Calculated properties

Within AM05, the (10-10) facet of ordered Mg0.5Zn0.5Se (space group P6_3mc) (7.2 Å slab) is found to have an electron affinity of 4.0 eV.
The (11-20) surface of Co2Ni3Cu2 (space group R3m) (3.7 Å film) was studied in EAM (force field), where its γ_surf equals 2.0 J/m^2.
Within PBE+D3(BJ), a freestanding sheet of SnSSe (space group P3m1) (2L) is found to have an electron band mass of 0.34 m_e.
The (010) facet of Nb2Zr (space group Fmmm) (14.8 Å slab) was studied in DFT-PBE, where its average distance from each atom to its closest neighbor equals 2.824 angstrom, its film thickness (nucleus to nucleus) equals 12.56 angstrom and its minimum atomic pair distance r_min equals 2.718 angstrom.
The (100) facet of ordered Ta0.5Nb0.5C (space group C2/m) (11.1 Å slab) was studied in DFT-PBE, where its workfunction equals 4.0 eV.
Within DFT-r2SCAN, a substitutional phosphorus impurity at the oxygen site (PO) (site 2 of 7) in InScSiGeO7 (space group P1) (1 out of 21) is found to have a calculated max. energy gap near E_F of 1.479 eV and a calculated occupied-unoccupied gap of 1.479 eV.
The (100) facet of ordered PbSe0.8Te0.2 (space group C2/m) (6.3 Å slab) was studied in DFT-PBEsol, where its ionization potential equals 4.6 eV.
Within DFT-r2SCAN, the (11-20) surface of PtSeTe (space group P3m1) (5.9 Å film) (remark: doubtful: it includes the strain energy of another functional's geometry) is found to have a γ_surf of 0.8 J/m^2.
The (11-20) facet of ordered AlP0.8As0.2 (space group R3m) (7.9 Å slab) was studied in DFT (LDA), where its electron affinity equals 4.6 eV.
Within DFT-PBEsol, InAgCs2Br3Cl3 (space group Fmm2) is found to have a mean interatomic distance between bromine and its 2 nearest neighbouring atoms of 2.724 angstrom.
Within DFT-r2SCAN, a (110) film of ZnCdO2 (about 9 Å thick ({100} on the underlying cubic axes), with Mn for the outermost Cd) is found to have a net magnetization of 0.6 μ_B/atom.
A substitutional boron impurity at the carbon site (BC) in Nb2CN (space group Imm2) (x_B = 25%) was studied in DFT-PBEsol, where its density of states N(E) averaged over approximately E_F ± 0.4 eV equals 0.585 states/eV per atom.
Within r²SCAN+D3(BJ), a freestanding sheet of CdI2-type platinic oxide (1 ML) is found to have an ionization potential of 7.3 eV.
Within PET-OMat-S (machine-learned potential), the (100) surface of BaFe2S4 (space group I4/m) (10.9 Å film) is found to have a γ_surf of 0.2 J/m^2.
A neutral W vacancy (site 2 of 4) in W4S3Se5 (space group P3m1) (36-atom cell, from the pure elements) was studied in MACE-MPA-0+D3(BJ) (machine-learned potential), where its defect formation energy equals 3.7 eV.
Within r²SCAN+D3(BJ)-ATM, Al3AsP2 (space group Cmc21) is found to have an incompressibility of 88 GPa.
Within PBE+D3(BJ), a neutral zinc monovacancy (VZn) in rhombohedral indium zinc sulfide (28 atoms per supercell) is found to have a M_tot per cell of 1.999 μ_B and a highest spin moment of any atom of 0.391 μ_B.
The (100) facet of AlB2N3 (space group I-4m2) (4.1 Å slab) was studied in WC, where its electron affinity equals 5.3 eV.
Within DFT-r2SCAN, Pt substituting for Pd in PdPb2 (space group I4/mcm) (12.5% Pt) is found to have a density of states N(E) averaged over approximately E_F ± 0.4 eV of 0.444 states/eV per atom.
The (001) facet of Nb3N5 (space group Cmcm) (10.3 Å slab) was studied in PW91 (remark: doubtful: it includes the strain energy of another functional's geometry), where its γ_surf equals 1.4 J/m^2.
Within DFT-PBE, the (110) facet of CaSrPBr (space group P4/mmm) (12.3 Å slab) is found to have a calculated energy gap of 0.7 eV.
A neutral aluminum monovacancy (VAl) in chalcopyrite copper aluminum selenide (32 atoms per supercell) was studied in r²SCAN+rVV10, where its calculated max. energy gap near E_F equals 1.635 eV and its calculated occupied-unoccupied gap equals 0.000 eV. In the lab, undoped CuAlSe2 (I-42d) shows a band gap of 2.67 eV (295 K).
Within rVV10, a substitutional lead impurity at the antimony site (PbSb) (site 2 of 2) in hexagonal GST147 (space group P-3m1) (1 out of 16) is found to have an energy of substitution of -0.3 eV.
Within PBE0@PBE, the (110) facet of zinc-blende Si0.5Ge0.5 (slab thickness 6.0 Å, H-passivated) is found to have a calculated lowest direct bandgap of 2.922 eV.